DFT results

At the DFT-PBE level, Au2Cu2In3Sn (No. 25) (-2% (010) biaxial strain) shows an average volume per atom of 20.3 A^3/atom.
According to PBE+D3(BJ), TiHf2S4Se2 (No. 164) has an average volume per atom of 21.3 A^3/atom.
At the PET-OMat-S (machine-learned potential) level, Cu15Al4 (P4/mmm) (+1.5% biaxial strain in the (001) plane) shows an average volume per atom of 12.7 A^3/atom.
According to DFT-PBE, RuCuAl2 (P4/mmm) has an average volume per atom of 13.5 A^3/atom.
According to LAK, ScPb2NbO6 (No. 38) (-2% (001) biaxial strain) has an average volume per atom of 14.2 A^3/atom.
At the PET-OMat-S (machine-learned potential) level, CaFe2S4 (I41/amd) (at 6 GPa) shows an average volume per atom of 16.4 A^3/atom.
According to DFT-PBEsol, Zr2Fe (I4/mcm) has an average volume per atom of 17.9 A^3/atom. When Zr2Fe (I4/mcm) is measured, the volume is 19.01 Å³/atom (diffraction).
At the PET-OMat-S (machine-learned potential) level, ThGa (No. 221) shows an average volume per atom of 25.5 A^3/atom. Experiment gives ThGa (Pnma) a volume of 25.58 Å³/atom (diffraction).
According to PET-OMat-S (machine-learned potential), M'-LuTaO4 (P2/c) (+3% biaxial strain in the (001) plane) (remark: doubtful: this method may have relaxed the cell to another structure than the given one) has an average volume per atom of 13.0 A^3/atom. In experiments on unstrained LuTaO4 (P2/c), the volume is 11.92 Å³/atom (diffraction).
At the PBEsol+D3 level, CdZnF4 (Cmmm) (at 6 GPa) shows an average volume per atom of 12.6 A^3/atom.
According to DFT-PBE, CaZrAg2Pb2 (No. 189) (pressurized to 2 GPa) has an average volume per atom of 23.6 A^3/atom.
At the RPBE level, Zr3Mo2Si3 (No. 193) shows an average volume per atom of 17.4 A^3/atom.
According to DFT-PBEsol, AgWO3 (No. 221) has an average volume per atom of 11.8 A^3/atom.
According to DFT (LDA), Bi2Sb2S3Te3 (No. 160) (+3% (001) biaxial strain) has an average volume per atom of 28.4 A^3/atom.
According to PET-OMat-S (machine-learned potential), Ni2FeCo (No. 25) has an average volume per atom of 11.0 A^3/atom.
At the Stillinger-Weber (force field) level, HgZnSSe (No. 156) shows an average volume per atom of 23.9 A^3/atom.
At the DFT-PBE level, CrTaN2 (No. 123) (ferromagnetic (110) sheets with alternating magnetization) shows an average volume per atom of 10.0 A^3/atom.
According to DFT (r2SCAN), HfTa2C3 (P2/m) has an average volume per atom of 11.5 A^3/atom.
At the DFT-PBEsol level, Cu (No. 139) shows an average volume per atom of 11.4 A^3/atom. Measurements on Cu (Fm-3m) find a volume of 11.79 Å³/atom (293 K, diffraction).
According to PET-OMat-S (machine-learned potential), KNaTa2S6 (No. 123) (pressurized to 2 GPa) has an average volume per atom of 22.3 A^3/atom.
According to DFT-PBEsol, Co3Ge2 (No. 187) has an average volume per atom of 12.5 A^3/atom.
According to MACE-MPA-0 (machine-learned potential), rock salt LaAs (No. 225) (pressurized to 1 GPa) has an average volume per atom of 29.4 A^3/atom. Experimentally, LaAs (Fm-3m) at ambient pressure has a volume of 29.09 Å³/atom (diffraction).
According to Stillinger-Weber (force field), Cd3HgTe4 (No. 8) (+1% (100) biaxial strain) has an average volume per atom of 34.3 A^3/atom.
At the rigid-ion Morse (force field) level, NiO (No. 225) (-2% (001) biaxial strain) (remark: not the ground state) shows an average volume per atom of 9.0 A^3/atom. In experiments on unstrained NiO (Fm-3m), the volume is 9.08 Å³/atom (diffraction).
At the rigid-ion Morse (force field) level, Zr3SnO8 (C2/m) shows an average volume per atom of 12.6 A^3/atom.
According to DFT (LDA), Zn3SeTe2 (No. 44) has an average volume per atom of 25.4 A^3/atom.
According to DFT (r2SCAN), Li6SnWS8 (No. 111) has an average volume per atom of 27.4 A^3/atom.
According to vdW-DF2, ZrTiSi4 (F222) (at 2.5 GPa) has an average volume per atom of 16.3 A^3/atom.
At the PET-OMat-S (machine-learned potential) level, polar orthorhombic ZrO2 (-2.4% (100) biaxial strain) shows an average volume per atom of 11.2 A^3/atom. Experiment gives unstrained ZrO2 (Pca21) a volume of 11.28 Å³/atom (diffraction).
At the PET-MAD-S 1.6 (machine-learned potential) level, In3GaSe4 (No. 97) (+1.2% (110) biaxial strain) shows an average volume per atom of 27.6 A^3/atom.
According to DFT-PBEsol, cubic SrZrO3 (No. 221) has an average volume per atom of 14.0 A^3/atom. Measurements on SrZrO3 (Pnma) find a volume of 13.79 Å³/atom (diffraction).
At the SevenNet-l3i5 (machine-learned potential) level, B2 WMo (Pm-3m) shows an average volume per atom of 16.0 A^3/atom.